First-principles data

| crystal | system | experiment | method | V/N [Å3/atom] |
|---|---|---|---|---|
| Cu | -2.25% (001) biaxial strain | unstrained Cu (Fm-3m): volume = 11.81 Å³/atom (diffraction) | DFT (PBEsol) | 11.1 |